We ran rev-vdW-DF2 on HfTi4N4(001) surface (I4/m, No. 87) (slab thickness = 6.3 Å) and found that its density of states within about 0.2 eV of the Fermi energy is 0.410 states/eV per atom. When Sc2MnCo2Al (C2/m, No. 12) is calculated with PBEsol+DMFT, the largest long-lived d-shell local moment in the paramagnetic state is 2.251 μB and the highest instantaneous on-site magnetic moment of the d electrons is 2.796 μB. When IrSn2 (Fm-3m) is calculated with GGA-PBEsol, the density of states within about 0.2 eV of the Fermi energy is 0.441 states/eV per atom and the Fermi velocity averaged over the Fermi surface is 7.568 10⁵ m/s. When a Cr substitutional on Ir in IrN2 (P2_1/c, No. 14) (1 out of 16) is calculated with vdW-DF (remark: doubtful: it includes the strain energy of another functional's geometry), the substitutional energy is -1.3 eV. We ran r²SCAN on TiVC2(11-20) surface (P6_3/mmc, No. 194) (slab thickness = 4.5 Å) (remark: doubtful: the cells may be in different spin or electronic states, so their differences needn't come from the stated change) and found that its surface energy is 3.4 J/m². We ran r²SCAN on a thin (100)-oriented layer of TaCoNi2 (approx. thickness 7 Å, Mn instead of the outermost Co) and found that its net magnetization is 0.6 μ_B/atom. We ran PET-MAD-S 1.6 (machine-learned potential) on the neutral Y vacancy in MgYPd2 (P4/mmm, No. 123) (relative to the pure elements, supercell of 32 atoms) and found that its defect formation enthalpy ΔH_f is 2.2 eV. We ran MVS on ScPdCuSn(110) surface (F-43m, No. 216) (slab thickness = 9.1 Å) and found that its density of states within about 0.2 eV of the Fermi energy is 0.440 states/eV per atom. We ran GGA-PBEsol on Co2HfSi2 (I4/mmm, No. 139) and found that its density of states within about 0.4 eV of the Fermi energy is 0.547 states/eV per atom. We ran HSE on Na4AgI5 (R-3m, No. 166) and found that its volume is 33 Å³ per atom. When Pd2SnP (Pnma, No. 62) is calculated with HSE, the density of states within about 0.4 eV of the Fermi energy is 0.228 states/eV per atom. We ran GGA-PBEsol on NbVSb4(010) surface (Cm, No. 8) (slab thickness = 3.6 Å) and found that its electron work function is 4.6 eV. We ran LDA (VWN) on Ir3Si (I4/mcm, No. 140) and found that its density of states within about 0.4 eV of the Fermi energy is 0.610 states/eV per atom. We ran OFR2 on a neutral Si-on-Ni antisite in Mg2Ni3Si (R-3m) (24-atom cell) and found that its density of states within about 0.4 eV of the Fermi energy is 0.451 states/eV per atom. We ran GGA-PBEsol on a neutral Cd vacancy (site 6 of 7) in Cd7SnS2Se6 (Cm) (32-atom cell, from the pure elements) (remark: doubtful: it relaxed to a cell whose proportions differ from the given one's by over 8%) and found that its defect formation enthalpy ΔH_f is 1.4 eV. We ran r²SCAN+SOC on a neutral Mo-on-Cr antisite in Mo3Cr (Pm-3n, No. 223) (supercell size: 32 atoms, chemical potential limit: Mo-rich) and found that its defect formation enthalpy ΔH_f is 0.6 eV. When L21 ScCu2Al is calculated with vdW-DF-cx, the density of states within about 0.4 eV of the Fermi energy is 0.401 states/eV per atom. When TaW2Mo4(110) surface (I4mm, No. 107) (slab thickness = 11.1 Å) is calculated with r²SCAN+D3(BJ) (remark: doubtful), the density of states within about 0.2 eV of the Fermi energy is 0.674 states/eV per atom. We ran GGA-PBEsol on Nb5W3(110) surface (P4/mmm, No. 123) (slab thickness = 4.5 Å) and found that its electron work function is 4.5 eV. We ran GGA-PBEsol on NiSn (P6/mmm, No. 191) and found that its density of states within about 0.2 eV of the Fermi energy is 0.609 states/eV per atom. We ran HSE on Pb4SnSe4Te(11-20) surface (R-3m, No. 166) (slab thickness = 6.5 Å) and found that its ionization potential (IP) is 4.1 eV. We ran HSE on a Ga substitutional on Si in Ag2SiS3 (Cmc2_1, No. 36) (1 out of 6) (remark: doubtful: it includes the strain energy of another functional's geometry) and found that its substitutional energy is 1.0 eV. When SrZrO3(010) surface (C2/c, No. 15) (slab thickness = 10.0 Å) is calculated with HSE, the electron affinity (EA) is 1.3 eV. We ran HISS on the (101) surface of Zr4AlAs (P4/mcc) (4.2 Å film) and found that its electron work function is 3.7 eV. We ran HSEsol on an As substitutional on Ga in MnGaGe (P4/nmm, No. 129) (1 out of 8) and found that its density of states within about 0.4 eV of the Fermi energy is 0.325 states/eV per atom, its spin polarisation of the electronic states near the Fermi level is -29.67 %, its net spin magnetization integrated over the cell is 24.49 μB and its maximum spin magnetic moment on a single atom is 3.370 μB. When an Ir substitutional on vanadium in scheelite LuVO4 (1 out of 4) is calculated with r²SCAN+D3(BJ)-ATM, the net spin magnetization integrated over the cell is 2 μB and the maximum spin magnetic moment on a single atom is 0.881 μB. When BaPt2As2 (I4/mmm, No. 139) is calculated with HSE, the theoretical band gap is 0.0 eV. When a Pt substitutional on Be in α-BeO (1 out of 18) is calculated with r²SCAN, the theoretical widest gap in the density of states around E_F is 2.423 eV and the theoretical highest occupied to lowest unoccupied eigenvalue gap is 0.977 eV. In experiments on undoped BeO (wurtzite, P63mc), the band gap is 10.6 eV. We ran LDA on NaLa2TlSe4 (P2/m, No. 10) and found that its theoretical band gap is 1.3 eV. We ran HSE on Ta3Mo2Fe(101) surface (P4/mmm, No. 123) (slab thickness = 9.0 Å) and found that its electron work function is 3.6 eV. When Mg5In2Sn2(001) surface (C2/m, No. 12) (slab thickness = 6.2 Å) is calculated with SOGGA, the electron work function is 3.8 eV. When Hf5C4N (I4/m, No. 87) is calculated with r²SCAN+SOC, the density of states within about 0.2 eV of the Fermi energy is 0.138 states/eV per atom.